## InScSe3, sheet
HSEsol results
calculated smallest direct gap: 2.833 eV

## Sc3Al2N5 (C2/m)
PET-OMAD-S (machine-learned potential) results
shear modulus (Hill average): 157.2 GPa
Young's modulus (Hill average): 378.6 GPa

## Heusler MnCo2Si
vdW-DF-cx results
magnetic moment: 1.25 μB per atom
observed: saturation moment per atom 1.268 μB (L2_1 full Heusler, 4 K, neutron diffraction)

## SrSnO3 (Imma), -4.5% biaxial strain in the (001) plane, other dimensions held
PBEsol results
calculated band gap: 2.66 eV
observed: unstrained SrSnO3 (Pnma): band gap 4.0 eV (approximate value)

## PZT 50/50 (P4mm)
HSE03 results
calculated smallest direct gap: 3.707 eV

## L11 PtPd (R-3m), -2% biaxial strain in the (0001) plane
PBE results
density of states within about 0.2 eV of the Fermi level: 1.853 states/eV per atom
mean Fermi velocity: 3.425 10⁵ m/s
energy relative to the unstrained cell: 13.77 meV/atom
mean in-plane stress, positive in tension: -7.855 GPa

## MgCdZn2O4 (Pm)
MACE-MPA-0 (machine-learned potential) results
remark: without LO-TO splitting
highest zone-center phonon: 538 cm⁻¹

## Sr2HfZrO6 (I4/m), biaxial ε∥ = -0.8%, (001) plane
MACE-MPA-0 (machine-learned potential) results
energy relative to the unstrained cell: 1.590 meV/atom
mean in-plane stress, positive in tension: -2.268 GPa

## SnSi11 (Cm), +3% biaxial strain in the (001) plane
GFN1-xTB (tight binding) results
volume: 23.4 Å³ per atom

## MoSSe (P3m1), biaxial ε∥ = -3%, (0001) plane
GFN1-xTB (tight binding) results
remark: doubtful: it relaxed to a cell whose proportions differ from the given one's by over 8%
volume: 18.0 Å³ per atom

## ZnNi2O4 (I41/a)
PBE+U results
lattice constant a: 5.938 Å
lattice constant c: 8.123 Å

## LiFeNbO4 (Imma)
LDA results
remark: doubtful
density of states within about 0.4 eV of the Fermi level: 0.376 states/eV per atom
spin polarisation near the Fermi level: -75.05 %

## Mo2Co2Ni (I4/mmm), biaxial ε∥ = +1.5%, (110) plane
CHGNet 0.3.0 (machine-learned potential) results
energy relative to the unstrained cell: 2.094 meV/atom
mean in-plane stress, positive in tension: 1.662 GPa

## Mg4CdZnO6 (P2/m)
mBJ results
calculated smallest direct gap: 4.666 eV

## CrGaS2I2, sheet
HSE06 results
ionization energy: 6.26 eV

## In6P3As2Sb (P-4m2), at 2 GPa
PBEsol results
volume: 26.7 Å³ per atom

## BaAl2ZrO6 (P4/mmm)
rSCAN results
electron effective mass: 0.65 electron masses

## VSSe, freestanding sheet, strained -0.5% along both in-plane axes
PBE results
magnetic moment: 0.15 μB per atom

## Rb2AgInCl6 double perovskite (Fm-3m), -1.5% biaxial strain in the (001) plane, other dimensions held
PBEsol results
electron effective mass: 0.26 electron masses

## CaGaGeH (P3m1), biaxial ε∥ = +1%, (0001) plane
r²SCAN results
electron effective mass: 0.27 electron masses

## BaAl2HfO6 (I-42m)
SevenNet-l3i5 (machine-learned potential) results
lowest optical phonon at the zone centre (negative if imaginary): -207.7 cm⁻¹

## BaSrHf2O6 (P4/mmm), under uniaxial strain of +2.4% in the [110] direction
PET-OMat-S (machine-learned potential) results
volume: 14.7 Å³ per atom

## ZrPtSb2Cl2 (P2/m)
PBE results
formation energy: -0.38 eV per atom

## TiRh (P4/mmm), -3% biaxial strain in the (110) plane
PBE results
density of states within about 0.2 eV of the Fermi level: 1.261 states/eV per atom
mean Fermi velocity: 3.500 10⁵ m/s
energy relative to the unstrained cell: 21.35 meV/atom
mean in-plane stress, positive in tension: -7.774 GPa